Calculated properties

compound; symmetry; case; experimental value; theory; remark; result
Sn3As4; P-43m, No. 215; -; -; PBE; -; calculated minimum vertical band gap 0.500 eV
MoSTe; R3m, No. 160; P = 1 GPa; -; PBE+D3(BJ); -; electron effective mass 0.55 m_e
ordered Mo0.5W0.5S2; -; 2D sheet; -; PBE; -; conduction band minimum below the vacuum level 4.14 eV
SnSi3Se8; Pmmm; -; -; PBEsol; -; "ρ 5.105 g/cm3; mean nearest-neighbor separation 2.459 Å; a-axis length 3.684 Å; unit-cell edge length b 8.571 Å; c 8.600 Å; avg. 1NN shell distance (Se site) 2.495 Å"
Ga3Al4As7; R3m; R3m order with 14% unlike pairs; -; PET-OMAD-S+D3(BJ) (machine-learned potential); -; V/N 22.1 Å³/atom
alpha-cesium fluorosulfinate; -; ε_biax = -3% in the (001) plane; -; PET-OMat-S (machine-learned potential); -; "energy difference ΔE with respect to the unstrained lattice 3.308 meV/atom; average in-plane stress (σxx + σyy)/2 (tensile > 0) -0.716 GPa"
K2Na3Ag3Se4; Cm, No. 8; ε_biax = -2% in the (001) plane; -; PBE; -; calculated minimum vertical band gap 0.932 eV
Sr2PdO3; Immm, No. 71; under uniaxial strain of +2% in the [001] direction, other dimensions fixed; -; WC; without LO-TO splitting; maximum zone-center phonon frequency (no LO-TO splitting) 656 cm-1
ZrWGa6; C2/m; -2% biaxial strain in the (010) plane; -; MACE-MPA-0 (machine-learned potential); -; V/N 15.8 Å³/atom
Ag2PbBiI; P3m1, No. 156; -; -; rev-vdW-DF2; -; V/N 31.1 Å³/atom
rhombohedral diindium trioxide; -; -; optical gap 3.7 eV (corundum (α)); HSE06@PBE; -; calculated band gap 2.41 eV
CaCH2O3Cl; C2/m; -1% biaxial strain in the (001) plane; -; HSE06@PBE; -; calculated band gap 5.20 eV
PbHgSSe; Pmm2, No. 25; P = 4.5 GPa; -; PET-OMat-S (machine-learned potential); -; V/N 24.4 Å³/atom
Mn6FeNi; Pm-3, No. 200; -; -; r2SCAN; doubtful; "GH 97.41 GPa; Hill Young's modulus EH 263.9 GPa; elastic stiffness constant C11 528.5 GPa; elastic stiffness constant C12 189.8 GPa; elastic stiffness constant C44 66.09 GPa; Poisson's ratio νH in the Hill approximation 0.355"
HfGeO4 (hafnium germanate); Cmmm, No. 65; ε_biax = -3% in the (001) plane; -; HSE06@PBE; -; calculated band gap 3.69 eV
W3MoSe8; P-6m2; on the lattice of W3MoS8; -; HSE06@PBE; -; calculated minimum vertical band gap 1.806 eV
ordered Ga0.5Al1.5O3; R32, No. 155; R32-type order, 50% pairs of dissimilar atoms; -; SCAN; doubtful: it includes the strain energy of another functional's geometry; enthalpy of formation -3.07 eV atom⁻¹
InAlPAs; Pmm2, No. 25; ε_biax = +0.75% in the (001) plane; -; HSE06@PBE; -; calculated minimum vertical band gap 1.802 eV
PbSnF4 (lead tin tetrafluoride); C2221, No. 20; -; PbSnF4 (fluorite, Fm-3m): band gap 3.5 eV (quenched to room temperature); SCAN; -; calculated minimum vertical band gap 3.467 eV
CdMnSSe; R3m, No. 160; -; -; PW91; -; "density of electronic states g(E) within roughly 0.4 eV on either side of the Fermi level 0.207 states/eV per atom; largest on-site spin moment 4.178 Bohr magnetons"
TiFeTe4; P2/m; -3% biaxial strain in the (100) plane; -; rVV10; -; "density of electronic states g(E) within roughly 0.4 eV on either side of the Fermi level 0.750 states/eV per atom; largest on-site spin moment 1.471 Bohr magnetons; energy difference ΔE with respect to the unstrained lattice 10.52 meV/atom; average in-plane stress (σxx + σyy)/2 (tensile > 0) -1.809 GPa"
Sb2SeTe2; -; 2D sheet; -; PBEsol; doubtful; ionization potential (IP) 5.47 eV
NaI; Fm-3m; +1.2% biaxial strain in the (001) plane; unstrained NaI (Fm-3m): volume 33.90 Å³/atom (diffraction); MACE-MPA-0 (machine-learned potential); -; V/N 35.5 Å³/atom
SnCSi2O8; C2, No. 5; ε_biax = -1.5% in the (001) plane; -; PBE; -; V/N 12.5 Å³/atom
AlBN2; R3m, No. 160; ε_biax = +1% in the (0001) plane; -; PBEsol; -; calculated minimum vertical band gap 3.850 eV
L10 AuCu; P4/mmm; -; -; PET-OMat-S (machine-learned potential); -; softest optical mode frequency at q = 0 (negative if unstable) 147.1 cm-1
SnSi3C2Ge2; Pm, No. 6; ε_biax = +0.8% in the (010) plane; -; GFN1-xTB (tight binding); -; V/N 17.2 Å³/atom
PtCu3; Pm-3m; -; -; PBE; -; "density of electronic states g(E) within roughly 0.2 eV on either side of the Fermi level 0.427 states/eV per atom; average band velocity magnitude at EF 5.367 10⁵ m/s"
W2Mo2S7Se; P3m1, No. 156; (0001) biaxial strain, ε∥ = +2%, ε⊥ = 0; -; HSE06@PBE; -; calculated band gap 0.77 eV
ScSn2BiO6; Imm2, No. 44; -; -; PBE; -; "a-axis length 5.983 Å; unit-cell edge length b 8.270 Å; c 6.249 Å; ρ 6.309 g/cm3; mean nearest-neighbor separation 2.091 Å; shortest O–neighbor distance in the first coordination shell 1.968 Å"
InGaScAlO6; R3, No. 146; under uniaxial strain of +1% in the [0001] direction; -; LDA; -; electron effective mass 0.35 m_e
GeSiS2Se2; C2, No. 5; under uniaxial strain of +0.5% in the [001] direction; -; mBJ; doubtful; harmonic mean of the directional hole effective masses 1.287 m_e